Simulation summary

ZnHF (No. 31) by LAK → hole effective mass (harmonic mean over directions) 0.616 m_e, 50th-percentile optical transition energy 7.451 eV
Cs3K2AuBi2 (R-3m), +5.4% shear strain between [0001] and [11-20] by PET-OMat-S (machine-learned potential) → energy difference ΔE with respect to the unstrained lattice 1.622 meV per atom, shear component of the stress tensor 0.230 GPa
HSbTe₂ (No. 12) by r2SCAN+D3(BJ) → volumetric mass density 5.501 g cm⁻³, mean nearest-neighbor separation 2.224 Å, a-axis lattice constant 16.14 Å, unit-cell edge length b 4.336 Å, c-axis lattice parameter 6.610 Å, lattice angle β of the conventional cell 99.38 degrees
Al₂Ti (No. 65), [001]–[010] shear strain: +6.75% by PBEsol+DMFT → largest persistent d-electron local moment in the paramagnet 0.124 μ_B, largest unscreened (instantaneous) d-shell local moment 1.651 μ_B, mass enhancement m*/m 1.152
ZnAuAgSiTe₄ (No. 82) by DFT (r2SCAN) → elastic tensor component C33 69.10 GPa, elastic tensor component C44 23.93 GPa, Poisson's ratio νH in the Hill approximation 0.344, isotropic aggregate VP 3.413 km s⁻¹, transverse wave speed cT in a polycrystalline solid 1.664 km s⁻¹, Debye temperature ΘD from the average sound velocity 180.1 K
Ga2AlB2N5 (Imm2), +1.8% shear strain between [010] and [001] by DFT-LDA (remark: doubtful) → electron band mass 0.45 m_e
ZnPd₂Pt₅ (No. 139), (100) biaxial strain, ε = -2.4% by DFT (PBEsol) → mean density of states in a window of roughly ±0.2 eV centred on EF 0.973 states/eV per atom, energy difference ΔE with respect to the unstrained lattice 14.61 meV per atom, mean in-plane stress (negative in compression) -7.012 GPa
Ni₂PtRuGe₂ (No. 99) by DFT (PBEsol) → cell volume per atom 13.1 Å3/atom
WCoCa₂O₆ (No. 225) by DFT (PBEsol) (remark: doubtful: the cell isn't fully relaxed) → cell volume per atom 11.7 Å3/atom [measured: WCoCa2O6 (P21/c): volume = 11.67 Å³/atom (diffraction)]
Mo₂PtSe₄Te₂ (No. 156) by hybrid DFT (HSE06) → mean density of states in a window of roughly ±0.2 eV centred on EF 0.223 states/eV per atom
In₄LaCa (No. 216) by PBEsol+D3(BJ) → mean density of states in a window of roughly ±0.2 eV centred on EF 0.696 states/eV per atom
Cu₂Ni₂Ru (No. 44) by MACE-MPA-0 (machine-learned potential) → isotropic shear modulus μ (Hill approximation) 71.11 GPa, E_VRH 187.7 GPa, Poisson's ratio νH in the Hill approximation 0.320, isotropic aggregate VP 5.307 km s⁻¹, transverse wave speed cT in a polycrystalline solid 2.731 km s⁻¹, Debye temperature ΘD from the average sound velocity 397.3 K
GaIn₅P₅As (No. 156) by PET-OMAD-S (machine-learned potential) → lowest Γ-point phonon frequency excluding acoustic modes (imaginary reported as negative) 31.58 cm⁻¹
TaMoAsP (Imm2) by PBEsol+DMFT → largest persistent d-electron local moment in the paramagnet 0.079 μ_B, largest unscreened (instantaneous) d-shell local moment 1.736 μ_B, mass enhancement m*/m 1.052
Hf3Co2Ag3 (P-62m) by hybrid DFT (HSE06) → mean density of states in a window of roughly ±0.2 eV centred on EF 0.306 states/eV per atom
Ni4SiGe3 (Pm), +3% biaxial strain in the (010) plane, other dimensions held by revTPSS → mean density of states in a window of roughly ±0.2 eV centred on EF 0.319 states/eV per atom
gaspéite (nickelous carbonate), under uniaxial strain of +1% in the [11̄00] direction by DFT (PBEsol) (remark: not the ground state) → cell volume per atom 8.8 Å3/atom [measured: unstrained NiCO3 (R-3c): volume = 8.98 Å³/atom (diffraction)]
ScPtCo2 (P4/mmm) by DFT (r2SCAN) → elastic tensor component C12 184.4 GPa, elastic tensor component C13 96.60 GPa, elastic tensor component C33 210.6 GPa, elastic tensor component C44 89.91 GPa, highest spin moment of any atom 1.669 μ_B, Poisson's ratio νH in the Hill approximation 0.309
Fe₂MnB₄ (No. 71) by DFT (PBEsol) → mean density of states in a window of roughly ±0.2 eV centred on EF 0.676 states/eV per atom, spin polarization around the Fermi energy -26.89 %, highest spin moment of any atom 1.400 μ_B, magnetocrystalline anisotropy energy (positive for an easy axis) 0.033 meV per atom, uniaxial magnetocrystalline anisotropy constant Ku (positive for easy axis) 0.700 MJ/m³, orbital moment of the most magnetic element -0.012 μ_B
SnAl₂ZnN₄ (No. 6) by DFT (PBEsol) → bulk modulus B 171 GPa
Al₂W₃Ti₃C₄ (No. 156), under uniaxial strain of -1.6% in the [0001] direction by DFT (r2SCAN) → average strain perpendicular to the loading direction 0.422 %
Si₂H₇NS (No. 9), biaxially strained by +1.5% in the (001) plane, cell otherwise fixed by optB86b-vdW → calculated Eg (direct) 3.000 eV
TiIn₂KCl₆ (No. 146), under uniaxial strain of -3% in the [11̄00] direction by PET-OMat-S (machine-learned potential) → cell volume per atom 31.3 Å3/atom
Pt₂Ta₂Se₅Te₃ (No. 156) by r2SCAN+rVV10 → bulk modulus B 38 GPa